Simulation summary

With PBE+SOC, we obtain for Pt5La [P6/mmm] ([1-100], [11-20] shear strain component = +3.6%) (remark: doubtful) a DOS near EF (about ±0.2 eV) of 0.715 states/eV per atom.
Calculations on AlGa2As2Sb [Imm2] with r2SCAN yield a theoretical lowest direct bandgap of 0.871 eV.
Calculations on face-centered cubic silver (at 2 gigapascals) with optB88-vdW yield a theoretical band gap of 0.00 eV. Experimentally, Ag (Fm-3m) at ambient pressure has a band gap of 0 eV (a metal, no gap).
With PET-OMat-S (machine-learned potential), we obtain for Co3Fe2Mn [P4/mmm] a K0 of 137 GPa.